DFT results

Ca3N2 (tricalcium dinitride) (space group C2/m), (100) surface, 4.9 Å slab; HSE06; calculated direct band gap 0.971 eV [experiment: bulk Ca3N2 (α, anti-bixbyite, Ia-3): band gap 1.55 eV]
Cs2Po5 (space group C2/m), (001) surface, 5.3 Å slab; PBEsol; calculated direct band gap 0.618 eV
rutile-type silicon(IV) oxide, (001) surface, 9.4 Å slab; HSEsol; calculated direct band gap 4.450 eV [experiment: bulk SiO2 (P42/mnm): optical gap 8.75 eV (single crystal, 290 K, optical absorption threshold)]
Sr2CN2F2 (space group P-3m1), (11-20) surface, 4.0 Å slab; r²SCAN; calculated direct band gap 3.631 eV